First-principles data

Within r2SCAN+U+rVV10, triclinic TlCoCl4 (P-1) is found to have a volume of 28 Å3/atom. orthorhombic RbKPdAs (Ama2) was studied in r2SCAN+rVV10, where its volume equals 29 Å3/atom. rhombohedral RaAmO3 (R-3c) was studied in DFT-r2SCAN, where its volume equals 17 Å3/atom. monoclinic Rh2Pt6Zn (C2/m) was studied in DFT-r2SCAN, where its volume equals 15 Å3/atom. Within DFT-r2SCAN, Ba2Zn3AlGe4 (P-4m2) is found to have a volume of 22 Å3/atom. monoclinic Cs2SnS14 (P2_1/c) was studied in r2SCAN+rVV10, where its volume equals 28 Å3/atom. trigonal V2W7 (P-3m1) was studied in DFT-r2SCAN, where its volume equals 15 Å3/atom. hexagonal Sc6ZnP2 (P-62m) was studied in DFT-r2SCAN, where its volume equals 20 Å3/atom. monoclinic K3InNp2S6 (C2/m) was studied in r2SCAN+rVV10, where its volume equals 26 Å3/atom. rhombohedral CaCu5 (R32) was studied in DFT-r2SCAN, where its volume equals 14 Å3/atom. Within DFT-r2SCAN, hexagonal CaMg3Ag2 (P6/mmm) is found to have a volume of 23 Å3/atom. In the lab, C10H8Br2Fe (P21) shows a volume of 11.53 Å³/atom (100 K, diffraction). monoclinic C10H8Br2Fe (P2_1) was studied in r2SCAN+rVV10, where its volume equals 11 Å3/atom. Within DFT-r2SCAN, tetragonal Rb4RhO4 (I4/m) is found to have a volume of 21 Å3/atom. tetragonal Sc5AuIn4 (P4/mmm) was studied in DFT-r2SCAN, where its volume equals 22 Å3/atom. triclinic SrTa4S8 (P-1) was studied in r2SCAN+rVV10, where its volume equals 20 Å3/atom. Within DFT-r2SCAN, monoclinic Mn5Co (C2/m) is found to have a volume of 14 Å3/atom. Within DFT-r2SCAN, orthorhombic Zn5In (Cmmm) is found to have a volume of 16 Å3/atom. Pd2OF2 (I41/amd) was studied in DFT-r2SCAN, where its volume equals 19 Å3/atom. In the lab, AlF3 (R-3c) shows a volume of 10.92 Å³/atom (diffraction). Within DFT-r2SCAN, orthorhombic AlF3 (Cmmm) is found to have a volume of 12 Å3/atom. monoclinic NaLiRuF6 (C2/c) was studied in DFT-r2SCAN, where its volume equals 13 Å3/atom. Eu2Pt7 (P63/mmc) was studied in DFT-r2SCAN, where its volume equals 19 Å3/atom. orthorhombic BaLaPd10 (Pmmm) was studied in DFT-r2SCAN, where its volume equals 19 Å3/atom. Within DFT-r2SCAN, orthorhombic Ti6Fe5Pt (Cmmm) is found to have a volume of 14 Å3/atom. SrLa2SnN4 (Cmcm) was studied in DFT-r2SCAN, where its volume equals 18 Å3/atom. BaPt2As2 (C2/m) was studied in DFT-r2SCAN, where its volume equals 24 Å3/atom. Mg4AuSn2 (Cmmm) was studied in DFT-r2SCAN, where its volume equals 23 Å3/atom. Within DFT-r2SCAN, Zr6VSb2 (P-62m) is found to have a volume of 22 Å3/atom. Y7Fe2Se2 (Imm2) was studied in DFT-r2SCAN, where its volume equals 25 Å3/atom. When ScF3 (Pm-3m) is measured, the volume is 16.15 Å³/atom (300 K, diffraction). Within DFT-r2SCAN, ScF3 (Pm-3m) is found to have a volume of 16 Å3/atom. Tb2Ru3Si5 (Ibam) was studied in DFT-r2SCAN, where its volume equals 16 Å3/atom. triclinic CuHg2NiF8 (P-1) was studied in r2SCAN+U, where its volume equals 13 Å3/atom. Within DFT-r2SCAN, CuInGa3 (P21/m) is found to have a volume of 18 Å3/atom.